| compound | space group | theory | remark | calculated E$_{gap}$ [eV] | experiment |
|---|---|---|---|---|---|
| PdSe$_{2}$ | C2/c, no. 15 | r2SCAN | - | 0.13 | PdSe2 (distorted pyrite-type orthorhombic, Pbca): band gap 0.4 eV |
| GeSi2Te6 | C2/c | HSE06 | - | 1.00 | - |
| Ag3SbSe4 | Pmn21 | HSE06 | - | 0.87 | - |
| SiTeS | P2$_{1}$/c, no. 14 | HSE06 | - | 2.93 | - |
| Sr$_{5}$Sn$_{2}$P$_{6}$ | Pbam, no. 55 | G0W0 with spin-orbit coupling | - | 1.26 | - |
| Cu2ZnSnTe3Se | Cm | r2SCAN | - | 0.00 | - |
| beta-NaGaO$_{2}$ | - | HSE06 | - | 4.66 | - |
| AgCu$_{2}$SbTe$_{4}$ | I$\bar{4}$, no. 82 | HSEsol | - | 0.00 | - |
| Ba$_{3}$V$_{2}$O$_{8}$ | R$\bar{3}$m, no. 166 | r²SCANh | - | 5.15 | optical gap 4.0 eV (rhombohedral, fundamental absorption boundary, optical absorption) |
| LN-type ZnTiO$_{3}$ | - | HSE06 | - | 4.54 | ZnTiO3 (R-3): band gap 3.1 eV |
| Ca4SnS5 | I4/mmm | HSE06 | - | 0.76 | - |
| Pr$_{3}$GaSe$_{2}$ | Immm, no. 71 | HSE06 | 4f levels left out | 0.00 | - |
| NaSi$_{2}$P$_{3}$ | Cmc2$_{1}$, no. 36 | r²SCAN+rVV10 | - | 1.67 | - |
| ScCoRu | Imma | r2SCAN | - | 0.00 | - |
| YIr$_{3}$B$_{2}$ | P6/mmm, no. 191 | r2SCAN | - | 0.00 | - |
| Tb$_{3}$Sb$_{5}$O$_{12}$ | I$\bar{4}$3m, no. 217 | HSE06 | 4f levels left out | 4.24 | - |
| MgCd$_{2}$Se$_{3}$ | Imm2, no. 44 | HSE06 | - | 2.11 | - |
| ZrSnO$_{3}$ | R$\bar{3}$, no. 148 | HSE06+D3 | - | 2.82 | - |
| RbInTe$_{2}$ | I4/mcm, no. 140 | G0W0 with spin-orbit coupling | - | 2.13 | - |
| Li2MgGeO4 | Pmn21 | HSE06 | - | 5.85 | band gap 5.47 eV (orthorhombic Pmn2_1, powder, 300 K, diffuse reflectance spectroscopy) |
| CuCdAuSiSe4 | I-4 | HSE06 | - | 0.99 | - |
| SnAsS | P$\bar{1}$, no. 2 | r²SCAN+rVV10 | - | 0.85 | - |
| Ag2CdGeSeS3 | Cm | DD-RSH-CAM with spin-orbit coupling | - | 1.84 | - |
| Ti3SnO8 | P2/m | r²SCANh | - | 3.17 | - |
| Th$_{3}$N$_{4}$ | R$\bar{3}$m, no. 166 | r2SCAN | - | 1.78 | band gap 1.7 eV |
| KScP$_{4}$O$_{12}$ | C2/c, no. 15 | r²SCAN+rVV10 | - | 5.08 | - |
| MgIn2Te4 | I-4 | HSE06 with spin-orbit coupling | - | 1.71 | - |
| InAsSe | P2$_{1}$/m, no. 11 | HSE06 | - | 0.00 | - |
| SnGe$_{4}$O$_{9}$ | C2, no. 5 | r2SCAN | - | 3.84 | - |
| Ga$_{3}$SiCN$_{3}$ | P3m1, no. 156 | HSE06 | - | 3.52 | - |
| Ca2Ge3O8 | C2/m | HSE06 | - | 5.06 | - |
| Ba$_{3}$SnN | P6$_{3}$/mmc, no. 194 | HSE06 | - | 0.00 | - |